Computed values

Calculations on tetragonal InNaO (P-42m) with DFT (PBEsol) yield a density of 3.970 g/cm³, a mean distance to the nearest neighbour of 2.181 Å, a lattice constant a of 5.012 Å, a lattice constant c of 10.24 Å and a mean distance from the Na site to its 2 nearest neighbours of 2.180 Å.
With PBE+D3(BJ), we obtain for Cd2AsI (P3m1) (+4.5% shear strain between [0001] and [1-100]) a lowest optical phonon at the zone centre (negative if imaginary) of 24.01 cm⁻¹.
With DFT (PBEsol), we obtain for monoclinic Ge2SiN4 (Cc) (under 4 GPa) a volume of 11 Å³ per atom.
Calculations on Mn2PtNi5 (P4/mmm) with DFT (PBEsol) yield a volume of 11 Å³ per atom.
Calculations on YCr2B6 (Immm) with MS2 yield a density of states within about 0.2 eV of the Fermi level of 0.435 states/eV per atom.
With GFN1-xTB (tight binding), we obtain for monoclinic W3MoS4Se4 (Cm) (biaxial ε∥ = -0.8%, (100) plane) (remark: doubtful) an electron effective mass of 0.87 electron masses.
Calculations on trigonal Cr2MoO9 (P-3m1) (with the lattice vectors of Re2MoO9) with DFT (PBEsol) (remark: doubtful) yield a density of states within about 0.4 eV of the Fermi level of 0.576 states/eV per atom.
With PET-MAD-S 1.6 (machine-learned potential), we obtain for 15R-zinc sulphide (under 6 GPa) a volume of 18 Å³ per atom. As measured, ZnS (15-layer polytype, R3m) at ambient pressure has a volume of 19.85 Å³/atom (diffraction).
Calculations on CoNi3GeSi3 (Pm) (+3% biaxial strain in the (010) plane) with DFT (r2SCAN) yield a volume of 12 Å³ per atom.
With DFT (PBEsol), we obtain for orthorhombic Al2SeS (Pmn2_1) a hole mass (harmonic mean over directions) of 0.800 m_e, a shear modulus (Hill average) of 14.66 GPa, a Young's modulus (Hill average) of 38.20 GPa, a Poisson's ratio (Hill average) of 0.303 and a longitudinal speed of sound in a polycrystal of 4.284 km/s.
With DFT (PBEsol), we obtain for trigonal TaSi3C4 (P3m1) (ε_[11-20] = +0.8%, uniaxial) a volume of 11 Å³ per atom.
With B3LYP, we obtain for HfSiO4 (F-43m) a computed band gap of 6.6 eV. Experimentally, HfSiO4 (amorphous) has a band gap of 6.0 eV.